First-principles data

r²SCAN+rVV10 predicts that ordered Sc0.6In0.2Al0.2N (R3m, #160) has an orientationally averaged effective hole mass (harmonic average) of 0.626 m_0.

vdW-DF predicts that layered perovskite Sr2MoO4 has a density of states N(E) averaged over approximately E_F ± 0.2 eV of 0.353 states/eV per atom.

SCAN gives a two-dimensional crystal of GeSb2SeTe3 an electron effective mass m* of 0.10 m_0.

MACE-MPA-0 (machine-learned potential) gives KBiZr2O6 (P4/mmm, #123) a volume of 15 Å³/atom.

MACE-MPA-0+D3(BJ) (machine-learned potential) gives β-InSe (P63/mmc) (remark: without LO-TO splitting) a maximum zone-center phonon frequency (no LO-TO splitting) of 222 1/cm. As measured, it has a highest zone-centre phonon of 226.7 cm⁻¹ (single crystal, Raman).

DFT (PBEsol) gives K2WO4 (C2/m, #12) (at a pressure of 9 GPa) a density ρ of 5.427 g/cc, an average distance from each atom to its closest neighbor of 2.002 Å, a smallest first-neighbour distance of oxygen of 1.779 Å, a maximum first-shell bond length around oxygen of 1.842 Å and a dilatation ΔV/V of -21.84 %. As measured, K2WO4 (monoclinic, C2/m) at ambient pressure has a density of 4.208 g/cm³.

r²SCAN+D3(BJ) predicts that ordered SnS0.5Se1.5 (P-3m1, #164) (under uniaxial strain of +2% in the [1-100] direction) has an orientationally averaged effective hole mass (harmonic average) of 0.530 m_0.

DFT (PBEsol) gives LaYN2 (C2/m, #12) (shear strain of +0.75% between the [010] and [001] directions) a computed energy gap of 0.0 eV.

DFT (PBE) gives ordered Hf0.5Ti0.5O2 (P2_1/m, #11) (at a pressure of 1.5 GPa) (remark: doubtful) an orientationally averaged effective hole mass (harmonic average) of 1.932 m_0.

DFT (PBE) predicts that Mg6Zn2GaN (P4/mmm, #123) has a computed energy gap of 0.0 eV.

SCAN predicts that TiMo2N3 (P-6m2, #187) has a density of states N(E) averaged over approximately E_F ± 0.4 eV of 0.425 states/eV per atom.

PET-OMAD-S+D3(BJ) (machine-learned potential) predicts that Ga3AlP3As (Cm) (+2.4% biaxial strain in the (001) plane) has a volume of 21 Å³/atom.

DFT (PBEsol) predicts that ordered Sn0.5Si0.5C (R3m, #160) has an electron effective mass m* of 0.31 m_0.

MS2 gives TaNbVN3 (P3m1) a density of states N(E) averaged over approximately E_F ± 0.2 eV of 0.085 states/eV per atom.

MS2 predicts that A-type Y2O3 has a computed E_g^dir of 4.985 eV. As measured, Y2O3 (Ia-3) has a band gap of 5.6 eV (approximate value).

DFT (PBE) gives Pt2BeGe (Fm-3m, #225) a heat of formation of -0.3 eV per atom.

PET-OMat-S+D3(BJ) (machine-learned potential) gives ordered Sc0.8In0.2N (I4/m, #87) (+2% biaxial (001) strain at constant perpendicular cell length) an E(ε) − E(0) of 12.88 meV atom⁻¹ and an average in-plane normal stress (+ tensile, − compressive) of 8.390 GPa.

DFT (PBEsol) gives CoNi3Si8 (Pm-3m, #221) (-1.5% (001) biaxial strain) an E(ε) − E(0) of 4.012 meV atom⁻¹ and an average in-plane normal stress (+ tensile, − compressive) of -3.353 GPa.

DFT (PBE) predicts that Si3H (P-3m1, #164) (-2% (0001) biaxial strain) has a computed E_g^dir of 1.633 eV.

revPBE+SOC gives a two-dimensional crystal of Zn2PBr a computed energy gap of 0.4 eV.

PET-OMat-S (machine-learned potential) gives InMnO3 (P6_3/mmc, #194) (-2.4% (0001) biaxial strain) (remark: not the ground state) a volume of 12 Å³/atom.

DFT (PBE) predicts that MoZrN2 (P-6m2, #187) (remark: doubtful) has a density of states N(E) averaged over approximately E_F ± 0.2 eV of 0.503 states/eV per atom.

SCAN gives PtGe (P-3m1, #164) (at the lattice parameters of SnGe) a computed energy gap of 0.0 eV. In experiments on unstrained PtGe (phase not stated), the band gap is 0 eV (a metal, no gap).

DFT (r2SCAN) gives Y3Sc2InN6 (Cm) an electron effective mass m* of 0.29 m_0.

DFT (PBEsol) gives Sc2In3AlN6 (Pm, #6) (under uniaxial strain of -2% in the [100] direction) an electron effective mass m* of 0.49 m_0.

DFT (LDA) predicts that a two-dimensional crystal of GeSb2Te4 (remark: doubtful) has an E_vac − E_VBM of 5.3 eV.

DFT (PBE) gives BiTiO3 (R3m, #160) a density ρ of 7.821 g/cc, an average distance from each atom to its closest neighbor of 2.050 Å, a cell parameter a of 5.649 Å, a c-axis lattice parameter of 7.027 Å and an average of the 6 shortest interatomic distances from the Ti site of 2.013 Å.

DFT (PBEsol) gives cubic GaN (+2.4% (001) biaxial strain) an E(ε) − E(0) of 9.858 meV atom⁻¹ and an average in-plane normal stress (+ tensile, − compressive) of 5.714 GPa.

PET-OMat-S (machine-learned potential) gives a two-dimensional crystal of GaGeTe an average in-plane Young's modulus of the sheet of 89.58 N/m.

vdW-DF-cx predicts that Na3VAs2Cl2 (Fmm2) (at 1 GPa) has a computed E_g^dir of 0.334 eV.

DFT (r2SCAN) gives CuTlO2 (P6_3/mmc, #194) a computed energy gap of 0.0 eV.

rev-vdW-DF2 gives RhAl3 (Pm-3m, #221) (under uniaxial strain of +2% in the [111] direction) a volume of 15 Å³/atom.